{"formula": "luzonite Al0.25Ga0.75As", "sg": "P-43m", "xc": "r2SCAN", "remark": "without LO-TO splitting", "top optical phonon [cm⁻¹]": 360}
{"formula": "MnCd2Al", "sg": "Fm-3m", "xc": "PET-OMat-S (machine-learned potential)", "remark": "without LO-TO splitting", "top optical phonon [cm⁻¹]": 188}
{"formula": "HfPbO2S", "sg": "P4/mmm", "case": "at 12 gigapascals", "xc": "PBE", "remark": "without LO-TO splitting", "top optical phonon [cm⁻¹]": 557}
{"formula": "wurtzite gallium(III) nitride", "sg": "P6_3mc", "expt.": "highest zone-centre phonon = 692 cm⁻¹ (300 K, inelastic x-ray scattering)", "xc": "PBE", "remark": "without LO-TO splitting", "top optical phonon [cm⁻¹]": 654}
{"formula": "ordered Cd0.5Hg0.5S0.5Se0.5", "sg": "R3m", "case": "-3% biaxial strain in (0001), no Poisson relaxation", "xc": "Stillinger-Weber (force field)", "remark": "without LO-TO splitting", "top optical phonon [cm⁻¹]": 362}
{"formula": "ordered W0.25Mo0.75S1.5Se0.5", "sg": "Cm", "xc": "GFN1-xTB (tight binding)", "remark": "doubtful: it relaxed to a cell whose proportions differ from the given one's by over 8%; without LO-TO splitting", "top optical phonon [cm⁻¹]": 414}
{"formula": "Sn6N", "sg": "P-31c", "xc": "GFN1-xTB (tight binding)", "remark": "without LO-TO splitting", "top optical phonon [cm⁻¹]": 412}
{"formula": "In4AuPt", "sg": "R-3m", "xc": "SevenNet-l3i5 (machine-learned potential)", "remark": "without LO-TO splitting", "top optical phonon [cm⁻¹]": 126}
{"formula": "ordered Ge0.5Si0.5O2", "sg": "Cmmm", "case": "at 6 gigapascals", "xc": "PBE", "remark": "without LO-TO splitting", "top optical phonon [cm⁻¹]": 876}
{"formula": "TaSi", "sg": "Fm-3m", "xc": "WC", "remark": "without LO-TO splitting", "top optical phonon [cm⁻¹]": 368}
{"formula": "Sc2BeP2S", "sg": "P-6m2", "xc": "PBE", "remark": "without LO-TO splitting", "top optical phonon [cm⁻¹]": 907}
{"formula": "ScInSTe2", "case": "free-standing 2D crystal, under an in-plane biaxial strain of +1%", "xc": "LDA", "remark": "without LO-TO splitting", "top optical phonon [cm⁻¹]": 272}
{"formula": "PbZnPAs", "sg": "P3m1", "xc": "PBEsol", "remark": "without LO-TO splitting", "top optical phonon [cm⁻¹]": 289}
{"formula": "ordered Cd0.5Zn0.5S0.5Se0.5", "sg": "Pmm2", "xc": "PBEsol", "remark": "without LO-TO splitting", "top optical phonon [cm⁻¹]": 270}
{"formula": "VSnGe2", "sg": "P-4m2", "xc": "MACE-MPA-0 (machine-learned potential)", "remark": "without LO-TO splitting", "top optical phonon [cm⁻¹]": 259}
{"formula": "ordered In0.5GaAl0.5O3", "sg": "Cm", "xc": "SevenNet-l3i5 (machine-learned potential)", "remark": "without LO-TO splitting", "top optical phonon [cm⁻¹]": 762}